Computed values

crystal  symmetry  system  theory  remark  result  lab value
ZrZn2Ga  P63/mmc  -  PET-MAD-S 1.6 (machine-learned potential)  -  elastic stiffness constant C$_{11}$ 59.09 GPa; elastic stiffness constant C$_{12}$ 168.4 GPa; elastic stiffness constant C$_{13}$ 64.51 GPa; elastic stiffness constant C$_{33}$ 97.63 GPa; elastic stiffness constant C$_{44}$ 25.04 GPa  -
trigonal HfZr$_{2}$S$_{6}$  P$\bar{3}$1m  with the lattice vectors of HfTi$_{2}$S$_{6}$  HSE06+D3(BJ)  -  theoretical smallest direct gap 2.086 eV  -
orthorhombic Cr$_{3}$C$_{2}$  Pnma  pressure: 3 GPa  r²SCAN  -  lattice parameter a 5.423 Å; lattice constant b 2.779 Å; lattice constant c 11.35 Å; crystallographic density D$_{x}$ 6.990 g/cc; average nearest-neighbor distance 1.997 Å; smallest first-neighbour distance of chromium 1.982 Å  Cr3C2 (Pnma): a = 5.54, b = 2.833, c = 11.494 Å (diffraction, on the paper's own axes); Cr3C2 (orthorhombic, Pnma) at ambient pressure: density 6.68 g/cm³ (theoretical density)
orthorhombic BaAgNaSe$_{2}$  Cmme  -  r²SCAN  -  bulk modulus B$_{0}$ 37 GPa  -
hexagonal close-packed Rb  -  -  GGA-PBEsol  -  electronic density of states near the Fermi level (within about 0.2 eV) 0.887 states/eV per atom; Fermi-surface average of v$_{F}$ 6.691 10⁵ m/s; shear modulus (VRH average) 0.70 GPa; VRH Young's modulus 1.95 GPa; energy relative to bcc 3.49 meV/atom; ν$_{H}$ 0.389  Rb (bcc, Im-3m): shear modulus 0.91 GPa (298 K, annealed), Young's modulus 2.35 GPa, Poisson's ratio 0.29
Cu3AsS2Se2  Fmm2  +2.4% biaxial strain in the (100) plane, other dimensions held  HSE  -  electronic density of states near the Fermi level (within about 0.2 eV) 0.028 states/eV per atom  -
orthorhombic KTl$_{3}$I$_{4}$  Cmmm  -  r²SCAN-L  doubtful  CBM effective mass 0.36 m0  -
hexagonal TiCr$_{2}$AlC$_{2}$  P6$_{3}$/mmc  uniaxial strain ε = -2% along [0001]  PBEsol+DMFT  -  maximum dynamically screened moment of a d shell in the paramagnetic state 0.566 μB; max. d-shell μ$_{inst}$ 1.981 μB; quasiparticle mass renormalization 1.534  -
monoclinic Ca$_{4}$Cd$_{2}$As$_{2}$BiSb  Cm  -  PBEsol+D3  doubtful: it includes the strain energy of another functional's geometry  ΔE$_{f}$ -0.89 eV per atom  -
Al3As2Sb  P-3m1  -  PET-OMat-S (machine-learned potential)  -  lowest ω$_{opt}$(Γ) (< 0 if imaginary) 51.19 cm-1  -
rhombohedral Al$_{4}$B$_{3}$As$_{7}$  R3m  with the lattice vectors of Ga$_{4}$B$_{3}$As$_{7}$  GGA-PBEsol  -  hole effective mass (harmonic mean over directions) 0.207 m0  -
Sn2PbS3  I4/mmm  on the lattice of Sn2HgS3  r²SCAN+rVV10  -  bulk modulus B$_{0}$ 84 GPa  -